Calculated properties

SnPtS4 in P2/m, No. 10, ultrathin sheet, N = 2 layers / SevenNet-l3i5+D3(BJ) (machine-learned potential) / cleavage energy: 0.4 J/m²
CaMn2Pb2 in I4/mmm, (100) surface, 9.0 Å film / PBE (remark: not the ground state) / net moment: 1.5 μB per atom
BaSn in Cmcm, No. 63, (1 0 0) facet, 8.1 Å slab / PBE / theoretical band gap: 0.0 eV
NaCdSb in Pnma, No. 62, (0 1 0) facet, 9.4 Å slab / PBEsol / surface energy: 0.4 J/m²
HfZrMo4 in F-43m / PBE / density of states within about 0.4 eV of the Fermi level: 0.613 states/eV per atom
MgAl4 in P-1, (010) surface, 18.8 Å film / PBEsol / density of states within about 0.2 eV of the Fermi level: 0.406 states/eV per atom
tetragonal NaNbO3 in P4/mbm, No. 127 / PBEsol / volume: 12 Å³ per atom [lab value: NaNbO3 (Pbcm): volume = 11.89 Å³/atom (diffraction)]
ZrBr3 in P63/mcm, No. 193, neutral zirconium vacancy (V_Zr), 24-atom simulation cell, Zr-rich chemical potentials / SevenNet-l3i5 (machine-learned potential) (remark: doubtful: it includes the strain energy of another functional's geometry) / defect formation energy: 1.3 eV
W, (111)-cut slab, thickness ≈ 7 Å / optB86b-vdW / work function: 4.5 eV
Mg6S3Te2Se in P31m, No. 157, (10-10) facet, 19.2 Å slab / PBEsol+D3(BJ) (remark: doubtful: it includes the strain energy of another functional's geometry) / surface energy: 0.5 J/m²
Hf4C3N in Pm-3m, No. 221 / r2SCAN / density of states within about 0.4 eV of the Fermi level: 0.159 states/eV per atom
MoAs2 in I4/mmm, No. 139, (1 0 0) facet, 5.0 Å slab / MACE-MPA-0 (machine-learned potential) / surface energy: 0.9 J/m²
GeSi4 in C2/m, No. 12, (1 0 0) facet, H-terminated 16.9 Å slab / PBEsol / ionization potential: 4.6 eV
Hf2CN in R-3m, No. 166, (10-10) facet, 3.7 Å slab / PET-OMAD-S (machine-learned potential) / surface energy: 3.0 J/m²
BaAl2Te4 in I422, (100) surface, 12.7 Å film / HSE06 / electron affinity: 3.3 eV
theta-TaN, neutral nitrogen self-interstitial (N_i), simulation box of 36 atoms / r2SCAN+SOC / density of states within about 0.4 eV of the Fermi level: 0.119 states/eV per atom